Calculated properties

[HSE06] monoclinic RbAuGeS₃ (No. 12): calculated least direct gap = 2.68 eV, calculated band gap with spin-orbit coupling = 2.41 eV, calculated least direct gap with spin-orbit coupling = 2.65 eV
[HSE06] orthorhombic Ba(NO₃)Cl (No. 62): calculated least direct gap = 4.90 eV, calculated band gap with spin-orbit coupling = 4.89 eV
[HSE06] orthorhombic CdZnSe₂ (No. 62): calculated least direct gap = 1.57 eV, calculated band gap with spin-orbit coupling = 1.56 eV; vs experiment: CdZnSe2 (alloy, F-43m): band gap = 2.1 eV (experimental value quoted from Adachi's 2009 compilation)
[HSE06] orthorhombic Ba₃As₂O (No. 55): calculated least direct gap = 1.13 eV, calculated band gap with spin-orbit coupling = 1.08 eV
[r2SCAN] trigonal RbNaTcF₆ (No. 163): calculated least direct gap = 4.27 eV
[HSE06] monoclinic C₄H₁₆Ga₂MnN₄S₄ (No. 15): calculated least direct gap = 4.16 eV
[r2SCAN] monoclinic Pb₂NbO₂(SeO₃)₂Br (No. 4): calculated least direct gap = 2.77 eV, calculated band gap with spin-orbit coupling = 2.50 eV
[GW (G₀W₀@r2SCAN)] pyrochlore Y2Ti2O7 (Fd-3m): calculated least direct gap = 4.84 eV, quasiparticle weight at valence top = 0.74, quasiparticle weight at conduction bottom = 0.74, calculated band gap with spin-orbit coupling = 4.81 eV, calculated least direct gap with spin-orbit coupling = 4.83 eV
[HSE06] monoclinic C₃H₆BiI₂NS₂ (No. 15): calculated least direct gap = 3.44 eV, calculated band gap with spin-orbit coupling = 2.53 eV, calculated least direct gap with spin-orbit coupling = 2.58 eV
[HSE06] monoclinic Ba₂Cm(BO₃)₂Cl (No. 11): calculated least direct gap = 5.13 eV, calculated band gap with spin-orbit coupling = 4.69 eV
[HSE06] triclinic C₂₀H₁₁ClN₂O₃ (No. 2): calculated least direct gap = 1.73 eV, calculated band gap with spin-orbit coupling = 1.66 eV
[r2SCAN] BiTeO4F (C2/m): calculated least direct gap = 2.77 eV, calculated band gap with spin-orbit coupling = 2.56 eV
[HSE06] tetragonal K₂BeGeSe₄ (No. 82): calculated least direct gap = 3.06 eV, calculated band gap with spin-orbit coupling = 2.81 eV
[HSE06] monoclinic CsRbNaBP₂ (No. 12): calculated least direct gap = 2.65 eV, calculated band gap with spin-orbit coupling = 2.44 eV
[HSE06] monoclinic RbSrZnCl₅ (No. 15): calculated least direct gap = 6.16 eV, calculated band gap with spin-orbit coupling = 6.14 eV
[HSE06] orthorhombic Ba₃ZrP₃ (No. 64): calculated least direct gap = 0.33 eV, calculated band gap with spin-orbit coupling = 0.27 eV, calculated least direct gap with spin-orbit coupling = 0.33 eV
[GW (G₀W₀@r2SCAN)] AlPS4 (P-42c): calculated least direct gap = 5.07 eV, quasiparticle weight at valence top = 0.78, quasiparticle weight at conduction bottom = 0.80
[HSE06] KBeAcF6 (P21/m): calculated least direct gap = 9.16 eV, calculated band gap with spin-orbit coupling = 9.03 eV, calculated least direct gap with spin-orbit coupling = 9.03 eV
[HSE06] monoclinic Cs₂Au₂UTe₄ (No. 12): calculated least direct gap = 1.43 eV
[HSE06] monoclinic RbKMnBr₄ (No. 11): calculated least direct gap = 4.86 eV
[HSE06] CsHg2MnBr8 (P-1): calculated least direct gap = 1.34 eV, calculated band gap with spin-orbit coupling = 1.15 eV
[HSE06] rhombohedral FrPaF₆ (No. 148): calculated least direct gap = 6.65 eV, calculated band gap with spin-orbit coupling = 6.14 eV, calculated least direct gap with spin-orbit coupling = 6.14 eV
[HSE06] triclinic TlCaCo₂Br₈ (No. 2): calculated least direct gap = 0.69 eV, calculated band gap with spin-orbit coupling = 0.70 eV
[HSE06] triclinic CoPO₃F·3H₂O (No. 2): calculated least direct gap = 4.99 eV